Calculated properties

Compound  Symmetry  Case  Functional  Remark  Result  lab value
Y4InN5  R-3m  -  PBEsol  -  conduction-band effective mass 0.31 m0  -
ferberite (iron tungstate)  P2/c  +1.6% strain applied along the [001] axis  PBE  -  net spin moment 0.67 μB per atom  -
cubic perovskite potassium tantalate  -  (001) biaxial strain, ε = -1%  PBEsol  doubtful  orientationally averaged effective hole mass (harmonic average) 1.428 m0  -
intermetallic AuCuSn₈  C222  under uniaxial strain of +1.6% in the [010] direction, other dimensions fixed  PBE  doubtful  near-Fermi-level density of states (DOS, window half-width ≈ 0.2 eV) 0.494 states/eV per atom  -
Lu2Hf2Ni3As8  P-4m2  -  PBE  -  net spin moment 0.00 μB per atom  -
cubic Laves phase erbium dialuminide  -  -  PBE  -  largest single-site spin moment (m_max) 2.552 μB  ordered moment = 8.3 μB (C15, for Er, neutron diffraction)
B2 CoGa  Pm-3m  -  PET-OMAD-S (machine-learned potential)  -  volume 11.5 Å³/atom  volume = 11.98 Å³/atom (diffraction)
intermetallic Al₂Ir  P4/mmm  -  r²SCAN  -  mass density 8.052 g/cm^3; average nearest-neighbour interatomic distance 2.548 Å; lattice parameter a 4.259 Å; lattice constant c 2.799 Å; ⟨d⟩ from the Ir site to its 8 NNs 2.548 Å  -
aluminum monoxycarbide (Al₂CO)  F4̄3m  -  SevenNet-l3i5+D3(BJ) (machine-learned potential)  -  ΔE_f -1.15 eV per atom  -
rhombohedral barium titanate  -  +2% strain applied along the [0001] axis  PBE  without LO-TO splitting  highest Γ-point phonon frequency 562 cm-1  unstrained BaTiO3 (R3m): highest zone-centre phonon = 522 cm⁻¹ (single crystal, Raman scattering)
SnSiO4  R-3m  -  LAK  doubtful: it includes the strain energy of another functional's geometry  ΔE_f -2.25 eV per atom  -
Sn3As4  P-43m  -  LDA  -  ν_H 0.270; polycrystalline longitudinal sound velocity 3.630 km s⁻¹; transverse acoustic velocity v_T in polycrystalline form 2.038 km s⁻¹; Θ_D (elastic) 227.4 K  -
Ge2SSe  -  sheet  PBE  doubtful  conduction-band effective mass 0.16 m0  -
gallium aluminum arsenide (Ga₂AlAs₃)  P3m1  -  PET-OMAD-S+D3(BJ) (machine-learned potential)  -  elastic constant C44 32.36 GPa  -
intermetallic Ti₂TaRh₆Pt₃  Pmm2  -  AM05  doubtful: it includes the strain energy of another functional's geometry  ΔE_f -0.73 eV per atom  -
scandium indium aluminum nitride (ScInAlN₃)  P3m1  (0001) biaxial strain, ε = -1%  PBEsol  -  energy difference ΔE with respect to the unstrained lattice 3.553 meV per atom; average in-plane stress (σ_xx + σ_yy)/2 (tensile > 0) -5.142 GPa  -